DFT results

At the rVV10 level, ordered ScTe0.5Se0.5 in P-6m2 shows a density of states within about 0.4 eV of the Fermi energy of 0.790 states/eV per atom.
According to HSE03, the neutral Sr vacancy in Ga3RuSr2 in P63/mmc (supercell of 36 atoms) has a density of states within about 0.4 eV of the Fermi energy of 0.489 states/eV per atom.
At the hybrid DFT (HSE06) level, an AgAlS2(10-10) slab in R-3m (10.1 Å thick) shows a calculated Eg (direct) of 0.164 eV. When AgAlS2 (I-42d) is measured, the band gap is 3.19 eV (the energy of the direct band-edge exciton, at 300 K, by thermoreflectance spectroscopy, on a single crystal).
At the r2SCAN+SOC level, a GeHfPt(10-10) slab in P-62m (17.4 Å thick) shows a density of states within about 0.2 eV of the Fermi energy of 0.479 states/eV per atom.
According to r2SCAN+D3(BJ), a neutral Nb vacancy in BaSnNb2O8 in P-1 (36-atom cell) (remark: doubtful) has a calculated max. energy gap near EF of 2.040 eV.
According to GW (G0W0 from r2SCAN), a neutral Y self-interstitial in O5Y2Zr in C2/c (supercell of 32 atoms) has a calculated max. energy gap near EF of 3.677 eV and a calculated electronic gap between occupied and empty levels of 0.853 eV.
At the DFT (r2SCAN) level, a C-on-B substitution in B2Yb in P6/mmm (1 in every 36 substituted) shows a cell parameter a of 3.216 angstrom, a cell length c of 3.838 angstrom, an average bond length at the dopant site (3 nearest neighbors) of 1.790 angstrom and an atomic volume change ΔΩ/Ω0 of -0.717 %.
At the DFT (PBEsol) level, InSnBi in F-43m shows a density of states within about 0.2 eV of the Fermi energy of 0.380 states/eV per atom, a mean Fermi velocity ⟨vF⟩ of 6.949 10⁵ m/s, an elastic stiffness constant C11 of 45.05 GPa, an elastic stiffness constant C12 of 37.65 GPa and an elastic stiffness constant C44 of -1.10 GPa.
At the r2SCAN+rVV10 level, antiperovskite Sr3SnO in Pm-3m (remark: doubtful: it includes the strain energy of another functional's geometry) shows a formation energy of -1.76 eV/atom.
According to DFT-LDA, Se substituting for Br in Rb3ScBr6 in R-3 (1 in 18) has a total spin moment per cell of 1 μB and a largest local magnetic moment (spin contribution) of 0.717 μB.
At the r2SCAN+D3(BJ) level, ordered Cs0.5K0.5PbBr3 in Amm2 shows a direction-averaged hole mass mh (harmonic mean) of 0.670 m_0 and a ΔE_mix vs. Cmcm CsPbBr3 and Cmcm KPbBr3 of 1.446 meV per atom.
According to vdW-DF2, InPt2Sr2 in C2/c (remark: doubtful: it includes the strain energy of another functional's geometry) has a formation energy of -0.97 eV/atom.
At the hybrid DFT (HSE06) level, Co2IrTi in P4/mmm shows a density of states within about 0.4 eV of the Fermi energy of 0.524 states/eV per atom.
At the DFT (PBEsol) level, an Au-on-Zn substitution in AlGaS4Zn in I-4 (1 in every 5 substituted) (remark: doubtful: the moment doesn't fit the electron count, so bands are partly filled on this k-mesh) shows a total spin moment per cell of 0.844 μB and a largest local magnetic moment (spin contribution) of 0.195 μB.
According to MACE-MPA-0 (machine-learned potential), Ba3Bi2Li3Sb in P-62m has a G_Hill of 15.96 GPa, an isotropic Young's modulus in the Voigt–Reuss–Hill (VRH) scheme of 39.53 GPa, an elastic stiffness constant C11 of 39.35 GPa, an elastic stiffness constant C12 of 16.73 GPa, an elastic stiffness constant C13 of 15.97 GPa and an elastic stiffness constant C33 of 51.82 GPa.
According to hybrid DFT (HSE06), a H-on-O substitution (6-fold site) in A-type O3Y2 (5.56% H doping) (remark: doubtful) has a total spin moment per cell of 0.000 μB and a largest local magnetic moment (spin contribution) of 0.000 μB.